Computed values

At the r2SCAN level, Os₂TaAl [Fm3̄m] shows a formation energy of -0.65 eV per atom.
According to r2SCAN, Tl₃Zr₆N₄ [Cmcm] (NSP calculation) has a volume of 16.5 Å³ per atom.
According to r2SCAN+U+rVV10, VO2F [P21/c] has a volume of 11.5 Å³ per atom.
According to r2SCAN+rVV10, WRe3ON7H4 [Pm] has a formation energy of -0.51 eV per atom.
At the the study of adsorption in HSE06+D4 (starting from r2SCAN's structures) level, the (0001) surface of Hf3Au2C2 [R-3m] shows an adsorption energy of H by HSE06+D4 of 0.22 eV, an adsorption energy of OH by HSE06+D4 of 0.25 eV and an adsorption energy of H less that of OH by HSE06+D4 of -0.03 eV.
According to r2SCAN, a neutral vacancy on the Mg sublattice (V_Mg) in MgIrSi [Pnma] (Mg-rich limit) has a formation energy of 1.92 eV.
According to r2SCAN, Fe₂Co₂GaBi [P6̄] has a bulk modulus of 74 GPa.
Experiment gives NaAlSiO4 (P32) a volume of 13.44 Å³/atom (300 K, diffraction). According to r2SCAN, NaAlSiO4 [I-4] has a volume of 13.2 Å³ per atom.